Computed values

Crystal, Symmetry, Case, Method, Remark, Volume [Å³/atom], experiment
PbHfO3, R3m, -1% biaxial strain in the (0001) plane, DFT (PBE), -, 14.4, "unstrained PbHfO3 (Pbam): volume 14.10 Å³/atom (100 K, diffraction)"
rocksalt InSe, -, -, PBE+D3, -, 25.1, -
SiGe, P3m1, +3.6% uniaxial strain along [11-20], DFT (PBE), -, 22.6, -
hexagonal BN, -, +1.2% uniaxial strain along [1-100], GFN1-xTB (tight binding), -, 9.3, unstrained BN (P63/mmc): volume 9.04 Å³/atom (diffraction)
rhombohedral HgPbTe₂, "R3m, rhombohedral", +1.2% biaxial strain in the (0001) plane, PBE+D3(BJ), -, 38.1, -
wurtzite InSb, P63mc, -, PET-OMat-S (machine-learned potential), -, 36.5, InSb (F-43m): volume 34.12 Å³/atom (diffraction)
shcherbinaite (V₂O₅), -, at 1 GPa, DFT-LDA, doubtful: it relaxed to a cell whose proportions differ from the given one's by over 8%, 11.5, "V2O5 (Pmmn) at ambient pressure: volume 12.80 Å³/atom (292 K, diffraction)"
monoclinic Al₆N₃PAs₂, "Cm, monoclinic", -, PET-OMAD-S (machine-learned potential), -, 15.3, -
tetragonal MnMgSe₂, "P-4m2, tetragonal", -, SevenNet-0+D3(BJ) (machine-learned potential), -, 25.4, -
tetragonal CuNi, "I4₁/amd, tetragonal", -, EAM (force field), -, 11.6, -
cubic PbCsI₃, "Pm-3m, cubic", -, DFT (PBEsol), -, 48.5, "PbCsI3 (Pnma): volume 44.51 Å³/atom (295 K, diffraction)"
tetragonal ZnCu₂GeTe₄, "I-42m, tetragonal", -, CHGNet 0.3.0 (machine-learned potential), -, 28.0, -
orthorhombic MnNa₄KO₄, "Pmn2₁, orthorhombic", -, PBE+U, -, 15.2, -
BaCaMg4As4, P2/m, -0.8% biaxial strain in the (001) plane, DFT (PBEsol), -, 24.5, -
orthorhombic Sn, "Imma, orthorhombic", -, DFT (PBE), -, 28.9, "Sn (I41/amd): volume 27.06 Å³/atom (298 K, diffraction)"
monoclinic Ni₂CoPtSi₄, "Pm, monoclinic", -, DFT (PBEsol), -, 12.5, -